Simulation summary

r2SCAN+rVV10 predicts that trigonal Nb2 S1 Se3 [P3̄m1, trigonal] (on the lattice of Mo2SSe3) (remark: doubtful) has a density of states N(E) averaged over approximately E_F ± 0.4 eV of 0.699 states/eV per atom.
As measured, Ge (Fd-3m) has a volume of 22.64 Å³/atom (298 K, diffraction). PBE gives β-tin Ge [I41/amd] a volume of 19.2 Å3/atom.